Computed values

Sr₂Ta₂O₇ (strontium tantalum oxide) [C2/m] by HSE → volume 17.9 Å³/atom [observed: Sr2Ta2O7 (Cmc21): volume = 13.84 Å³/atom (diffraction)]
CsRbAg6Te3S [Cm] by GGA-PBEsol → volume 33.9 Å³/atom
AlVO₄ (aluminum vanadium oxide) [Cmcm] by LDA+U → volume 10.5 Å³/atom
Ru by r²SCAN → volume 13.5 Å³/atom [observed: volume = 13.57 Å³/atom (diffraction)]
Mn₂Fe₂Pd₅PtNi₆ [Fmmm] by PET-OMat-S (machine-learned potential) → volume 13.1 Å³/atom
ordered Hf₀.₅Zr₀.₅ZnGa₂ [I4/mmm] by r²SCAN → volume 16.4 Å³/atom
LuVO3 [Pnma] by r²SCAN → volume 10.9 Å³/atom
Ca₄MnHgO₆ (calcium manganese mercury oxide) [C2/m] by GGA-PBEsol → volume 13.1 Å³/atom
IrPdNi₄Ge₄Si₂ [I4mm] by OFR2 → volume 13.7 Å³/atom
CaLa₄N₄ (calcium lanthanum nitride) [I4/m] by r²SCAN → volume 20.5 Å³/atom
1T-PtSe₂ by r2SCAN+D3(BJ) → volume 20.9 Å³/atom [observed: volume = 20.18 Å³/atom (diffraction)]
Ba4CuAu2Zn [Cm] by HSE → volume 35.5 Å³/atom
MgPtIn [F-43m] by r2SCAN+D3(BJ)-ATM → volume 20.8 Å³/atom
NaLi3Mn2Br4Cl4 [Pm] by r²SCAN → volume 22.9 Å³/atom
CoCrP2 [P21/m] by PET-OMat-S (machine-learned potential) → volume 11.8 Å³/atom
ZrSnSe4 [Imm2] by rVV10 → volume 27.2 Å³/atom
rock-salt AgBr [Fm3̄m] by GGA-PBEsol → volume 22.8 Å³/atom [observed: volume = 24.07 Å³/atom (diffraction)]
HfZr5AlAs2 [Amm2] by GGA-PBEsol → volume 19.7 Å³/atom
Mg2Sc2MnS6 [C2/m] by HSE → volume 19.4 Å³/atom
Mg₄Pd₃Au intermetallic [R3̄m] by GGA-PBEsol → volume 16.0 Å³/atom
Zr₃ScCo₈Al₄ intermetallic [Pm3̄m] by r²SCAN → volume 13.8 Å³/atom
Ta₂AlO₆ (tantalum aluminum oxide) [P4₂/mnm] by PET-OMat-S (machine-learned potential) → volume 11.0 Å³/atom
UV₂O₆ (uranium vanadium oxide) [C2/m] by GGA-PBEsol → volume 11.6 Å³/atom
SrRhSn intermetallic [P4/nmm] by GGA-PBEsol → volume 25.0 Å³/atom